{"formula": "wurtzite cadmium(II) sulfide", "case": "(0001) biaxial strain, ε∥ = -0.8%", "xc": "PBE0", "computed largest gap near EF [eV]": 2.951, "computed electronic gap between occupied and empty levels [eV]": 2.951, "observed": "unstrained CdS (greenockite, P63mc): band gap = 2.4 eV"}
{"formula": "wurtzite aluminum monophosphide", "case": "sulfur replacing phosphorus (S_P), dopant: S, 25%", "xc": "r²SCAN", "remark": "doubtful", "computed largest gap near EF [eV]": 1.466, "observed": "undoped AlP (F-43m): band gap = 2.43 eV"}
{"formula": "orthorhombic MgAl2O4 (magnesium aluminium oxide)", "sg": "Imma, no. 74", "case": "neutral magnesium vacancy (V_Mg), simulation box of 28 atoms", "xc": "PBEsol", "computed largest gap near EF [eV]": 4.143, "computed electronic gap between occupied and empty levels [eV]": 0.000}
{"formula": "trigonal Cd2SeTe", "sg": "P3m1, no. 156", "xc": "HSE06@PBE", "computed largest gap near EF [eV]": 0.757, "computed electronic gap between occupied and empty levels [eV]": 0.757}
{"formula": "tetragonal LiBSiO4", "sg": "I-4, no. 82", "case": "neutral oxygen self-interstitial (O_i), simulation box of 35 atoms", "xc": "PW91", "computed largest gap near EF [eV]": 4.202, "computed electronic gap between occupied and empty levels [eV]": 4.202}
{"formula": "rhombohedral AgInPt3O8", "sg": "R3m, no. 160", "case": "neutral oxygen vacancy (V_O) (site 2 of 4), simulation box of 26 atoms", "xc": "HSE06@PBE", "computed largest gap near EF [eV]": 1.385, "computed electronic gap between occupied and empty levels [eV]": 1.385}
{"formula": "cubic cadmium(II) selenide", "sg": "F-43m, no. 216", "case": "chlorine replacing selenium (Cl_Se), substitution level 1/16", "xc": "PBEsol+D3(BJ)", "computed largest gap near EF [eV]": 0.585, "computed electronic gap between occupied and empty levels [eV]": 0.000, "observed": "undoped CdSe (zincblende, F-43m): band gap = 1.7 eV (300 K)"}
{"formula": "Cs4HFI2", "sg": "Cmmm", "xc": "PBE+D3(BJ)", "computed largest gap near EF [eV]": 2.923, "computed electronic gap between occupied and empty levels [eV]": 2.923}
{"formula": "cubic Sc3AlN4", "sg": "P-43m, no. 215", "case": "neutral nitrogen vacancy (V_N), simulation box of 32 atoms", "xc": "HSE06", "remark": "doubtful: a missing or small moment may come from starting with too little spin, or none", "computed largest gap near EF [eV]": 1.481, "computed electronic gap between occupied and empty levels [eV]": 0.000, "net spin magnetisation per cell [μ_B]": 0.000, "largest single-site spin moment (m_max) [μ_B]": 0.000}
{"formula": "delafossite CuInO2", "sg": "R-3m", "case": "neutral In vacancy, 28-atom cell", "xc": "PBE0+D3(BJ)-ATM", "computed largest gap near EF [eV]": 0.569, "computed electronic gap between occupied and empty levels [eV]": 0.000, "net spin magnetisation per cell [μ_B]": 3, "largest single-site spin moment (m_max) [μ_B]": 0.393}
{"formula": "rhombohedral Zr3Si3N8", "sg": "R3, no. 146", "xc": "HSE06@PBE", "computed largest gap near EF [eV]": 3.858, "computed electronic gap between occupied and empty levels [eV]": 3.858}
{"formula": "trigonal SrMg2As2", "sg": "P-3m1, no. 164", "case": "-3% biaxial strain in the (0001) plane, indexed on the ordered cell", "xc": "HSEsol", "computed largest gap near EF [eV]": 1.887, "computed electronic gap between occupied and empty levels [eV]": 1.887}
{"formula": "rhombohedral La2PbSnO6", "sg": "R-3, no. 148", "case": "neutral oxygen vacancy (V_O), simulation box of 30 atoms", "xc": "PBE0@PBE", "computed largest gap near EF [eV]": 3.175, "computed electronic gap between occupied and empty levels [eV]": 3.175}
{"formula": "tetragonal Si5C4Ge", "sg": "I-4, no. 82", "case": "tin replacing silicon (Sn_Si) (4-fold site), substitution level 1/20", "xc": "HSE06@PBE", "computed largest gap near EF [eV]": 1.670, "computed electronic gap between occupied and empty levels [eV]": 1.670}
{"formula": "cubic PtSnS", "sg": "P213, no. 198", "case": "iodine replacing sulfur (I_S), dopant: I, 12.5%", "xc": "PBEsol", "computed largest gap near EF [eV]": 0.517, "computed electronic gap between occupied and empty levels [eV]": 0.000}
{"formula": "monoclinic Ge2Sc2SeTe4", "sg": "Cm, no. 8", "xc": "PBEsol", "computed largest gap near EF [eV]": 0.472, "computed electronic gap between occupied and empty levels [eV]": 0.472}
{"formula": "rhombohedral GeBi2Te4", "sg": "R3m, no. 160", "case": "neutral tellurium vacancy (V_Te) (next to 3 Bi and 3 Ge), simulation box of 28 atoms", "xc": "LDA", "computed largest gap near EF [eV]": 0.241, "computed electronic gap between occupied and empty levels [eV]": 0.241, "observed": "undoped GeBi2Te4 (alloy, R-3m): band gap = 0.18 eV (10 K, photon-energy-dependent ARPES)"}
{"formula": "stishovite (silicon(IV) oxide)", "sg": "P42/mnm, no. 136", "xc": "HSE03", "computed largest gap near EF [eV]": 7.159, "computed electronic gap between occupied and empty levels [eV]": 7.159, "observed": "optical gap = 8.75 eV (single crystal, 290 K, optical absorption threshold)"}
{"formula": "tetragonal Al2AsP", "sg": "P-4m2, no. 115", "case": "neutral arsenic vacancy (V_As), simulation box of 32 atoms", "xc": "HSE06", "computed largest gap near EF [eV]": 0.442, "computed electronic gap between occupied and empty levels [eV]": 0.315, "net spin magnetisation per cell [μ_B]": 0.999, "largest single-site spin moment (m_max) [μ_B]": 0.042}
{"formula": "trigonal Ga4Te3Se", "sg": "P3m1, no. 156", "case": "(0001) biaxial strain, ε∥ = +2.25%", "xc": "r2SCAN+D3(BJ)", "computed largest gap near EF [eV]": 0.335, "computed electronic gap between occupied and empty levels [eV]": 0.335}
{"formula": "monoclinic GeSi2N4", "sg": "P21/m, no. 11", "case": "oxygen replacing nitrogen (O_N) (site 3 of 4), substitution level 1/16", "xc": "PBEsol", "computed largest gap near EF [eV]": 2.025, "computed electronic gap between occupied and empty levels [eV]": 0.000}
{"formula": "trigonal In3GaS4", "sg": "P3m1, no. 156", "case": "mercury replacing indium (Hg_In) (site 1 of 3), substitution level 1/12", "xc": "PBE+D3(BJ)", "remark": "doubtful: the moment doesn't fit the electron count, so bands are partly filled on this k-mesh", "computed largest gap near EF [eV]": 0.434, "computed electronic gap between occupied and empty levels [eV]": 0.000}
{"formula": "triclinic Bi2Sb4Se2Te7", "sg": "P1, no. 1", "case": "hafnium replacing bismuth (Hf_Bi) (next to 2 Se and 4 Te), substitution level 1/4", "xc": "PW91", "computed largest gap near EF [eV]": 0.369, "computed electronic gap between occupied and empty levels [eV]": 0.000}
{"formula": "B1 magnesium monoxide", "case": "neutral oxygen self-interstitial (O_i), simulation box of 54 atoms", "xc": "GLLB-SC", "computed largest gap near EF [eV]": 7.768, "computed electronic gap between occupied and empty levels [eV]": 7.768, "observed": "undoped MgO (Fm-3m): band gap = 7.8 eV"}